compound, symmetry, functional, heat of formation [eV per atom], experimental value
Be3 Ni4 Si3, P-3m1, DFT-PBEsol, -0.52, -
Cs1 Ge3 Nb1 O9, R32, DFT-r2SCAN, -2.14, -
BiSbF6, Pm, DFT-r2SCAN, -2.52, -
anduoite (RuAs2), -, r2SCAN+rVV10, -0.47, -
B1 Br6 Cs2 I1, C2/c, r2SCAN+rVV10, -1.12, -
Mg2 Pt1 Rh1, Fm-3m, DFT-r2SCAN, -0.74, -
L12 FePt3, Pm-3m, DFT-r2SCAN, -0.30, "formation enthalpy = -82.6 kJ/mol, or -0.214 eV per atom (give or take 0.024)"
Cl3 Li6 P1, C2/m, DFT-r2SCAN, -1.51, -
B1 Ca1 La1 O4, Pmm2, DFT-r2SCAN, -3.00, -
Hg3HfCl6, C2/m, HSE06+D3, -1.31, -
La1 P12 Ru4, Im-3, DFT-r2SCAN, -0.77, -
O3 Pd1 Tl6, P-31m, DFT-HSE06, -0.40, -
LaReN3, Pm-3m, r2SCAN+rVV10, -1.01, -
Ni4Pt2GaTe2, I4mm, DFT-r2SCAN, -0.23, -
B2 Ir2 Nd1 Pt1, Cmmm, r2SCAN+rVV10, -0.70, -
Ca3 Hg4 Po1, R-3m, DFT-r2SCAN, -0.77, -
CsLiThTe3, Cmcm, DFT-r2SCAN, -1.47, -
Be1 Cu4 Li1, P-6m2, DFT-r2SCAN, 0.07, -
C1 Mg1 N2, I-4m2, DFT-r2SCAN, -0.65, C1 Mg1 N2 (R-3m): formation enthalpy = -60.3 kcal/mol (298 K)
Cs2 N12 Zn1, Pca21, DFT-r2SCAN, 0.05, -
As1 Sb1 Th1, I4/mmm, DFT-r2SCAN, -1.13, -
Be2 Br1 F3, Ama2, DFT-r2SCAN, -2.89, -
Bi1 Na2 Sn1, P4/mmm, DFT-PBEsol, -0.24, -
Ba1 Br6 Pd1, R-3, DFT-r2SCAN, -1.12, -